Calculated properties

Task: estimate the HSE06 result for a sheet of bismuth telluroiodide (+0.75% in-plane biaxial strain).
Answer: computed widest gap near the Fermi level 2.018 eV and computed gap between filled and empty levels 2.018 eV

In experiments on PbS (Fm-3m), the band gap is 0.41 eV (cubic, 298 K).
Task: estimate the TPSS result for rocksalt lead sulfide.
Answer: computed widest gap near the Fermi level 0.519 eV and computed gap between filled and empty levels 0.519 eV

Task: estimate the SCAN result for Zn substituting for Ga in Ga2AlSb3 (I-4m2) (under -1% of biaxial strain in the (001) plane, 1 in 10).
Answer: computed widest gap near the Fermi level 0.587 eV and computed gap between filled and empty levels 0.000 eV

Task: estimate the HSE06@PBE result for an O_i^{×} center in LaNb2O8Y (C2) (24-site supercell).
Answer: computed widest gap near the Fermi level 5.229 eV and computed gap between filled and empty levels 5.229 eV

In experiments on InP (phase not stated), the band gap is 1.35 eV (p-type layer).
Task: estimate the PBE0 result for Pb substituting for In in InP (I-4m2) (under -0.5% of biaxial strain in the (001) plane, 1 in 16).
Answer: computed widest gap near the Fermi level 0.473 eV and largest spin moment on one atom 0.062 μB

Measurements on WTe2 (1T' monolayer, Pmn21) find a band gap of 0.06 eV (monolayer, film, ARPES).
Q: What does PBE0@PBE give for S substituting for Te in 2H-WTe2 (P63/mmc) (1 in 16)?
A: The computed widest gap near the Fermi level is 1.781 eV and the computed gap between filled and empty levels is 1.781 eV.

Q: What does r2SCAN+rVV10 give for WMoO6 (P4mm)?
A: The computed widest gap near the Fermi level is 0.398 eV and the computed gap between filled and empty levels is 0.398 eV.

As measured, In0.5Al0.5N (alloy, wurtzite, P63mc) has an optical gap of 2.56 eV (film, sputtered on sapphire, degenerate n-type 10^20-10^21 cm-3, Burstein-Moss shifted).
Q: What does PBEsol give for an O_N center (site 1 of 4) in ordered In0.5Al0.5N (Cm) (12.5% O-doped)?
A: The computed widest gap near the Fermi level is 0.810 eV and the computed gap between filled and empty levels is 0.000 eV.

Q: What does HSE06 give for a Se_Cl center (site 2 of 3) in AgCl6Li5 (P-3m1) (on 1 of 24 sublattice sites)?
A: The computed widest gap near the Fermi level is 3.661 eV, the computed gap between filled and empty levels is 0.000 eV, the net spin moment of the cell is 1 μB and the largest spin moment on one atom is 0.503 μB.

Measurements on Si (cubic, Fd-3m) find a band gap of 1.12 eV (298 K).
Q: What does HSE06 give for silicon (C2/m)?
A: The computed widest gap near the Fermi level is 0.903 eV and the computed gap between filled and empty levels is 0.903 eV.

Task: estimate the HSE03 result for Ge5Si (P2_1).
Answer: computed widest gap near the Fermi level 0.851 eV and computed gap between filled and empty levels 0.851 eV

Q: What does PBEsol give for Br6Cs2InLi (Fm-3m)?
A: The computed widest gap near the Fermi level is 1.937 eV and the computed gap between filled and empty levels is 1.488 eV.

Q: What does HSE06 give for S3SeSnZr (P3m1)?
A: The computed widest gap near the Fermi level is 1.151 eV and the computed gap between filled and empty levels is 1.151 eV.

Q: What does PBE give for ordered Mg0.125Zn0.875O (P3m1)?
A: The computed widest gap near the Fermi level is 0.964 eV and the computed gap between filled and empty levels is 0.964 eV.

Experimentally, LiGaSe2 (I-42d) has a band gap of 3.4 eV (powder, optical band gap).
Task: estimate the SCAN result for chalcopyrite lithium gallium selenide.
Answer: computed widest gap near the Fermi level 2.639 eV and computed gap between filled and empty levels 2.639 eV

Task: estimate the PBE0 result for a C_N center (next to 4 Sc and 2 Y) in N3Sc2Y (Cmcm) (8.33% C-doped).
Answer: computed widest gap near the Fermi level 0.246 eV and computed gap between filled and empty levels 0.000 eV

Q: What does PBEsol give for tin carbide (P3m1)?
A: The computed widest gap near the Fermi level is 0.661 eV and the computed gap between filled and empty levels is 0.661 eV.

Task: estimate the LAK result for a V_O^{×} center (next to 1 Ge, 1 Si and 1 Sn) in ordered Sn0.5Si0.25Ge0.25O2 (Immm) (24-site supercell) (remark: doubtful).
Answer: computed widest gap near the Fermi level 2.176 eV

Task: estimate the HSE06 result for Au substituting for Cd in a sheet of CdBr2 (1 in 12).
Answer: computed widest gap near the Fermi level 2.010 eV, computed gap between filled and empty levels 1.552 eV, net spin moment of the cell 1 μB and largest spin moment on one atom 0.401 μB

Q: What does HSE06 give for a Mg_i^{×} center in ordered MgTe0.5S0.5 (P-4m2) (32-site supercell)?
A: The computed widest gap near the Fermi level is 1.308 eV and the computed gap between filled and empty levels is 0.776 eV.

Task: estimate the r2SCAN result for a V_Ge^{×} center (next to 3 Se and 3 Te) in Ge2SeSnTe2 (P3m1) (24-site supercell).
Answer: computed widest gap near the Fermi level 0.626 eV and computed gap between filled and empty levels 0.000 eV

Task: estimate the r2SCAN result for a sheet of germanium disulfide.
Answer: computed widest gap near the Fermi level 1.856 eV and computed gap between filled and empty levels 1.856 eV

Measurements on undoped O7Sr3Ti2 (layered perovskite, I4/mmm) find a band gap of 3.2 eV.
Q: What does LAK give for a Ca_Sr center (12-fold site) in Ruddlesden–Popper O7Sr3Ti2 (on 1 of 6 sublattice sites)?
A: The computed widest gap near the Fermi level is 2.480 eV and the computed gap between filled and empty levels is 2.480 eV.

Measurements on Mo2Se3Te (alloy, P63/mmc) find an optical gap of 1.42 eV (1 layer, photoluminescence peak).
Task: estimate the HSE06@PBE result for a neutral Te vacancy in Mo2Se3Te (P-3m1) (36-atom cell) (remark: doubtful).
Answer: computed widest gap near the Fermi level 0.699 eV